DFT results

1. CdSc2S4 thiospinel: G0W0 from r2SCAN least direct gap by G0W0 from r2SCAN 2.45 eV, excess of the least direct gap over the band gap by G0W0 from r2SCAN 0.00 eV [experiment: band gap = 2.3 eV (spinel)]
2. monoclinic KTlO in C2/m: DFT (r2SCAN) formation energy -1.10 eV/atom
3. trigonal CsFeUO5 in P-3m1: DFT-PBEsol largest atomic moment 3.14 μB, magnetisation 0.00 T, lead of parallel spins over the best other order -290 meV per magnetic atom
4. triclinic sodium pyrosulfate in P1: hybrid DFT (HSE06) volume 14.9 Å³/atom [experiment: Na2S2O7 (P-1): volume = 12.47 Å³/atom (diffraction)]
5. Cs2PdI2Br4 in Imm2: HSEsol formation energy -1.06 eV/atom
6. monoclinic NaNiMnO4 in P21/m, double counting: following, kelvin: 600: PBEsol+DMFT at 600 K, paramagnetic gap of the paramagnet by DMFT 0.0 eV, paramagnet's largest lasting local moment along one axis by DMFT 2.9 μB, largest instantaneous local moment along one axis by DMFT 3.10 μB
7. hexagonal CsHg2Zn2Sb3 in P63/mmc: r2SCAN+rVV10 formation energy -0.12 eV/atom
8. orthorhombic AlTiSe3 in Pnma: DFT (r2SCAN) (remark: the magnetic order is undecided) largest atomic moment 0.78 μB, magnetisation 0.00 T, size of the spin polarisation at Fermi level 0.0 %, lead of parallel spins over the best other order -3 meV per magnetic atom
9. orthorhombic Rb2MgPb4 in Cmc21: DFT-PBE density 5.48 g/cm³, energy above competing phases 20 meV/atom, cohesive energy 2.26 eV/atom
10. triclinic Mg(PO2F2)2·2H2O in P-1: DD-r2SCANH calculated band gap 10.93 eV
11. LiMgP in P63mc: LAK volume 18.2 Å³/atom
12. PbMoSe3 in Pma2: hybrid DFT (HSE06) calculated least direct gap 1.10 eV
13. tetragonal Ba2InO3Br in P4/nmm: r2SCAN+rVV10 shear modulus 36 GPa, Young's modulus 91 GPa
14. rhombohedral La2Al3I12Br3 in R-3c: DFT (r2SCAN) magnetic moment 0.00 μB/atom
15. Rb2TcOBr4 in P4/mmm: r2SCAN+rVV10 calculated band gap 0.82 eV
16. RbTcF5 in P4/mmm: r2SCAN+rVV10 density 3.64 g/cm³, energy above competing phases 57 meV/atom, cohesive energy 4.39 eV/atom